DFT results

* perovskite-type RbNbO₃ in Amm2, No. 38, neutral oxygen monovacancy (next to 1 Nb), 30-atom cell, from the pure elements: BLYP (remark: doubtful: it includes the strain energy of another functional's geometry) E_f 4.79 eV
* InGaTeSe, sheet: HSE (remark: doubtful) ionization potential (IP) 5.83 eV
* FeSe in P4/nmm, No. 129, atomically thin sheet, 3 layers: DFT-LDA (remark: doubtful) near-Fermi-level density of states (DOS, window half-width ≈ 0.2 eV) 0.736 states/eV per atom
* AlGa₃As₄ in Cm, No. 8, (010) slab, 4.0 Å film: GGA-PBEsol ionization potential (IP) 5.49 eV
* BSb in F-43m, No. 216: GGA-PBE cell parameter a 5.280 Å, crystallographic density Dx 5.981 g/cc, average nearest-neighbour interatomic distance 2.286 Å, shortest interatomic distance 2.286 Å
* CoNiCu in Imm2, (010) surface, 5.3 Å film: GGA-PBE net spin moment 0.81 μ_B/atom
* PdNi in R-3m, No. 166: GGA-PBE near-Fermi-level density of states (DOS, window half-width ≈ 0.2 eV) 1.548 states/eV per atom, Fermi velocity averaged over the Fermi surface 2.931 10⁵ m/s, DOS spin polarization near EF -76.29 %, largest on-site spin moment 0.783 μ_B
* Au₃In in Pmmn, No. 59: PET-MAD-S 1.6 (machine-learned potential) E_form -0.13 eV/atom
* TaTi₃Si₂Ge₂ in Pmmm, No. 47: GGA-PBE cell parameter a 3.650 Å, unit-cell edge length b 4.579 Å, length of lattice vector c 7.542 Å
* VSnO₄ in Cmmm, No. 65, (100) slab, 6.5 Å film: GGA-PBEsol average nearest-neighbour interatomic distance 1.881 Å, slab thickness d between the centres of the outermost atoms 6.406 Å, shortest interatomic distance 1.721 Å
* MoP₂ in C2/m, No. 12: GGA-PBE near-Fermi-level density of states (DOS, window half-width ≈ 0.2 eV) 0.244 states/eV per atom
* W₂MoSi₆ in C222, No. 21, (001) slab, 19.7 Å film: PET-MAD-S 1.6 (machine-learned potential) γ_surf 1.87 J/m²
* Pt₂BiSn in P-6m2, No. 187: GGA-PBE volume per atom 22.3 A^3/atom
* RhCuAl₄ in I422, No. 97: GGA-PBE (remark: doubtful) near-Fermi-level density of states (DOS, window half-width ≈ 0.2 eV) 0.361 states/eV per atom
* gamma-GaSe, atomically thin sheet, 3 layers: PBE0@PBE computed bandgap 2.56 eV [experiment: GaSe (R3m): band gap 2.3 eV (film, doped, 3 layers, 77 K, Scanning tunnelling spectroscopy)]
* rhombohedral Bi in R-3m, No. 166, (11-20) slab, 9.2 Å film: DFT-LDA (remark: doubtful: it includes the strain energy of another functional's geometry) γ_surf 0.48 J/m² [experiment: Bi (phase not stated): mean surface energy 0.55 J/m² (523 K, approximate value)]
* Fe₂CoPd in P4/mmm, No. 123, (110) slab, 3.8 Å film: revPBE (remark: doubtful: it includes the strain energy of another functional's geometry) γ_surf 1.95 J/m²
* Cu4BN2Cl in P4/mmm, neutral N vacancy, 32-atom cell, from the pure elements: WC (remark: doubtful: it includes the strain energy of another functional's geometry) E_f 2.39 eV
* WN in P63/mmc: GGA-PBEsol near-Fermi-level density of states (DOS, window half-width ≈ 0.4 eV) 0.407 states/eV per atom
* InBAsBi in R3m, No. 160: r²SCAN near-Fermi-level density of states (DOS, window half-width ≈ 0.4 eV) 0.060 states/eV per atom
* RuIr in P-6m2, (11-20) surface, 9.6 Å film: GGA-PBEsol computed bandgap 0.00 eV
* Hg₅S₄Se in I-4m2, No. 119: GGA-PBEsol volume per atom 26.1 A^3/atom
* In₃NPAs in P3m1, No. 156, (11-20) slab, 6.0 Å film: GGA-PBEsol γ_surf 0.56 J/m²
* TiSiN₂O in Cc, No. 9: GGA-PBEsol volume per atom 14.1 A^3/atom